Bi1 P3 Pu4 (Pm-3m); PET-OMat-S (machine-learned potential) (remark: without LO-TO splitting); top zone-centre optical mode: 194 cm⁻¹
Ba2 Br2 F1 H1 (P-4m2); PET-MAD-S 1.6 (machine-learned potential); enthalpy of formation: -2.64 eV per atom
B2 Co1 Fe1 (Amm2); r²SCAN+rVV10 (remark: doubtful: it includes the strain energy of another functional's geometry); enthalpy of formation: -0.26 eV per atom
Li1 Rh7 (Fm-3m); PBEsol; lowest zone-centre optic mode frequency (negative when imaginary): 109.3 cm⁻¹
Ni1 Pt7 (Fm-3m), -2% uniaxial strain along [111]; HSEsol; net magnetic moment μ: 0.45 μB per atom
Ge1 Hf1 Ir1 Mn1 (F-43m); r²SCAN; hole conductivity effective mass (directional harmonic mean): 0.282 m0; isotropic shear modulus μ (Hill approximation): 91.13 GPa; E$_{VRH}$: 240.3 GPa; C$_{11}$: 355.6 GPa; C$_{12}$: 153.3 GPa
Ga3 Mn4 Nb1 (I4/mmm); SCAN; N(E) within ~0.2 eV of E$_F$: 0.427 states/eV per atom; spin polarization near E$_F$: -15.63 %; largest atomic spin magnetic moment: 3.399 Bohr magnetons
CaScSb2 (I4/mmm), +3.6% biaxial strain in the (001) plane; LDA (VWN); N(E) within ~0.2 eV of E$_F$: 0.722 states/eV per atom
Y2Zn2In (P4/mbm); r²SCAN-L (remark: doubtful: it includes the strain energy of another functional's geometry); enthalpy of formation: -0.47 eV per atom
Cl4 K1 O1 Os1 (C2/m); r²SCAN+D3(BJ); cell length a: 12.13 Å; cell parameter along the b axis: 3.706 Å; cell length c: 7.224 Å; density ρ: 4.170 g cm⁻³; mean NN distance: 2.316 Å; β (conventional cell): 108.3 °
Br6 K2 Na1 U1 (Fm-3m); HSE06 (remark: doubtful: it includes the strain energy of another functional's geometry); enthalpy of formation: -1.87 eV per atom
C$_{12}$H$_{12}$N$_2$Te$_2$ (P-1), +2.4% uniaxial strain along [001]; rVV10; theoretical E$_{gap}$: 1.08 eV
La2Ta2C3 (C2/m); PET-OMat-S (machine-learned potential); volume: 17.6 A^3/atom
C$_4$H$_9$PO$_4$Se (Pc), at 4 GPa; r²SCAN+rVV10; volume: 8.8 A^3/atom
La7 O12 Y1 (Pm), at 6 GPa; r²SCAN; volume: 14.7 A^3/atom
rutile NbO$_2$; PBEsol; enthalpy of formation: -2.62 eV per atom [measured: formation enthalpy -797 kJ/mol (rutile type)]
Ag1 Ga1 P2 Se6 (P-31c), +1% biaxial strain in the (0001) plane; HSE06+D3; theoretical E$_{gap}$: 1.42 eV [measured: unstrained Ag1 Ga1 P2 Se6 (α, orthorhombic, Pbca): band gap 2.6 eV]
L12 Pd$_3$Sn, +3% biaxial strain in the (111) plane; LDA; strain energy per atom: 24.52 meV/atom; average in-plane stress (tensile positive): 7.872 GPa
F6 Pb1 Sr1 (R-3); PBEsol; theoretical E$_{gap}$: 2.91 eV
Fe3Al2Si (P-3m1), +1% biaxial strain in the (0001) plane; PBEsol; net magnetic moment μ: 0.16 μB per atom
Ag1 Co4 Sn5 (P4/mmm); r²SCAN; net magnetic moment μ: 0.35 μB per atom
rock-salt LuBi, -1% uniaxial strain along [001]; PET-OMAD-S (machine-learned potential); lowest zone-centre optic mode frequency (negative when imaginary): 95.88 cm⁻¹
Al1 Pt2 (Pnma); r²SCAN; cell length a: 5.414 Å; cell parameter along the b axis: 4.076 Å; cell length c: 7.941 Å; density ρ: 15.81 g cm⁻³; mean NN distance: 2.549 Å; shortest Al–neighbor distance in the first coordination shell: 2.543 Å
Ge1 Pd1 (P6$_3$/mmc); optB88-vdW; volume: 17.8 A^3/atom [measured: Ge1 Pd1 (Pnma): volume 15.75 Å³/atom (diffraction)]
Ag2 Bi1 Sn1 Te4 (Imma), Imma order with 62% unlike pairs; PET-MAD-S 1.6 (machine-learned potential); enthalpy of formation: -0.14 eV per atom
Co5 Fe2 Ni3 (Amm2); SevenNet-0 (machine-learned potential) (remark: without LO-TO splitting); top zone-centre optical mode: 305 cm⁻¹
As3 Lu2 Y1 (I4/mmm); SevenNet-l3i5 (machine-learned potential); isotropic shear modulus μ (Hill approximation): 42.69 GPa; E$_{VRH}$: 108.6 GPa; C$_{11}$: 133.6 GPa; C$_{12}$: 67.28 GPa; C$_{13}$: 37.82 GPa; C$_{33}$: 163.1 GPa
Ba1 Cu1 In1 S3 (Cmcm); PBEsol (remark: doubtful); hole conductivity effective mass (directional harmonic mean): 0.746 m0
Te1 Zn1 (P4$_2$/mnm), +3% shear strain between [110] and [001]; HSE06; strong-absorption onset (α = 10 μm⁻¹): 3.371 eV; reflectivity at 589 nm: 22.69 %; n(589 nm): 2.819; extinction coefficient κ (λ = 589 nm): 0.003; n(193 nm): 2.166; extinction coefficient κ (λ = 193 nm): 2.266 [measured: unstrained Te1 Zn1 (F-43m): refractive index 2.7 (n_infinity, electronic long-wavelength limit)]
ReRu4Co3 (Cmm2), at 1.5 GPa; PBEsol; volume: 12.3 A^3/atom
Hf1 Nb1 Se6 Sr2 (P4/mmm); LDA; N(E) within ~0.2 eV of E$_F$: 0.295 states/eV per atom
As1 Ca2 P1 Pb1 Sn1 (P4mm), +3% biaxial strain in the (001) plane, other dimensions held; PBEsol; N(E) within ~0.2 eV of E$_F$: 0.252 states/eV per atom; strain energy per atom: 17.18 meV/atom; average in-plane stress (tensile positive): 3.258 GPa